r²SCAN predicts that Gd$_{2}$Cu$_{2}$Cd (space group P4/mbm) has a volume of 21.5 Å³/atom.
r²SCAN predicts that Rb$_{2}$PtAs$_{2}$ (space group Pnma) has a volume of 34.6 Å³/atom.
r²SCAN gives NbOs$_{2}$ (space group Cmcm) a volume of 15.4 Å³/atom.
r²SCAN predicts that YCuAs$_{2}$ (space group P2$_{1}$/m) has a volume of 18.8 Å³/atom. In experiments on YCuAs2 (P4/nmm), the volume is 18.67 Å³/atom (293 K, diffraction).
r²SCAN predicts that AgAsSe$_{2}$ (space group R$\bar{3}$m) has a volume of 21.4 Å³/atom. When AgAsSe2 (R-3m) is measured, the volume is 22.54 Å³/atom (diffraction).
r²SCAN predicts that PuNi3-type YNi$_{3}$ has a volume of 14.1 Å³/atom. In the lab, it shows a volume of 14.57 Å³/atom (diffraction).
GGA-PBE predicts that YCu$_{4}$In (space group F$\bar{4}$3m) has a volume of 15.9 Å³/atom.
GGA-PBE predicts that NdHo$_{2}$O$_{4}$I (space group Cmcm) has a volume of 18.8 Å³/atom.
r²SCAN predicts that Mo$_{2}$CrSi$_{6}$ (space group I4/mmm) has a volume of 12.8 Å³/atom.
r²SCAN predicts that Lu$_{2}$WO$_{6}$ (space group P312) has a volume of 12.9 Å³/atom. When Lu2WO6 (P2/c) is measured, the volume is 11.96 Å³/atom (300 K, diffraction).
r²SCAN gives Ti$_{3}$Re$_{3}$Ge$_{2}$Si (space group P$\bar{6}$2m) a volume of 14.7 Å³/atom.
r²SCAN predicts that BaZn$_{2}$ (space group Imma) has a volume of 25.8 Å³/atom.
r²SCAN gives Co$_{9}$P (space group C2/m) a volume of 10.8 Å³/atom.
r²SCAN predicts that Li5Sn (space group Immm) has a volume of 17.8 Å³/atom.
HSEsol gives BaMg$_{2}$As$_{2}$ (space group I4/mmm) a volume of 25.1 Å³/atom.
r2SCAN+U gives K$_{5}$Co$_{3}$O$_{8}$ (space group P1) a volume of 16.2 Å³/atom.
r2SCAN+rVV10 gives Ba$_{2}$I$_{2}$O$_{3}$ (space group P$\bar{3}$m1) a volume of 30.2 Å³/atom.
r²SCAN gives Ba$_{2}$CrNbO$_{6}$ (space group R3m) a volume of 13.8 Å³/atom.
GGA-PBE predicts that CsFeF$_{3}$ (space group P6$_{3}$/mmc) has a volume of 19.0 Å³/atom.
GGA-PBE gives Li$_{9}$CuO$_{2}$(O$_{2}$)$_{4}$ (space group C2/m) a volume of 8.6 Å³/atom.
r²SCAN predicts that ScVH4 (space group P4/mmm) has a volume of 7.6 Å³/atom.
GGA-PBE predicts that SmTl (space group I41/amd) has a volume of 29.2 Å³/atom. Experimentally, SmTl (Pm-3m) has a volume of 28.09 Å³/atom (diffraction).
r2SCAN+U gives CuZnFe$_{4}$O$_{8}$ (space group Cm) a volume of 10.7 Å³/atom.
r²SCAN predicts that MgNiRh$_{2}$B (space group P2/m) has a volume of 12.2 Å³/atom.
r²SCAN predicts that LiMnRuAs (space group Cmme) has a volume of 13.9 Å³/atom.
GGA-PBE gives BaHgS$_{2}$ (space group Pmc2$_{1}$) a volume of 28.9 Å³/atom. In experiments on it, the volume is 27.86 Å³/atom (296 K, diffraction).
r²SCAN predicts that LiSb(BO3)2 (space group R-3c) has a volume of 10.0 Å³/atom.
r²SCAN predicts that Na$_{2}$CdF$_{4}$ (space group Cmmm) has a volume of 15.0 Å³/atom.
r2SCAN+U predicts that K$_{2}$MnF$_{6}$ (space group P$\bar{3}$m1) has a volume of 13.9 Å³/atom.
r²SCAN predicts that CsNbN$_{2}$ (space group Fd$\bar{3}$m) has a volume of 22.0 Å³/atom.
r²SCAN gives Cu$_{3}$Mn$_{4}$IrO$_{12}$ (space group R$\bar{3}$) a volume of 9.4 Å³/atom.
HSE predicts that GdU$_{2}$O$_{5}$F (space group Imm2) has a volume of 13.7 Å³/atom.